First-principles data

Crystal & Symmetry & System & Method & Result & expt. \\
\hline
ordered Hg$_{0.5}$Cd$_{0.5}$Se$_{0.5}$Te$_{0.5}$ & P3m1 & - & PBEsol0 & theoretical min. direct gap 0.868 eV & - \\
brannerite-type ZnV2O6 & C2/m & - & MS1 & theoretical min. direct gap 2.503 eV & smallest direct gap 2.6 eV (powder, diffuse reflectance) \\
PbZrO3 & Pbam & +1% biaxial strain in the (001) plane & DD-PBE0 & theoretical min. direct gap 4.083 eV & - \\
Ga4Al3N3As4 & Imm2 & - & DFT-HSE06 & theoretical min. direct gap 0.701 eV & - \\
Br$_2$O$_2$Pb$_3$ & C2/m & - & DD-PBE0 & theoretical min. direct gap 2.289 eV & - \\
1T-HfSe$_2$ & P$\bar{3}$m1 & +4.5% [1$\bar{1}$00] uniaxial strain, lateral dimensions fixed & r2SCAN+rVV10 & theoretical min. direct gap 1.512 eV & unstrained HfSe2 (1T, P-3m1): smallest direct gap 2.02 eV (reflectivity) \\
C$_3$Si & Pmma & biaxially strained by +4.5% in the (001) plane, cell otherwise fixed & r2SCANh & theoretical min. direct gap 1.702 eV; elastic strain energy 64.60 meV per atom; average in-plane stress (tensile positive) 26.52 GPa & - \\
AsGa$_5$N$_2$P$_2$ & Imm2 & ε_[010] = -2%, uniaxial & evGW@r2SCAN & theoretical min. direct gap 1.375 eV & - \\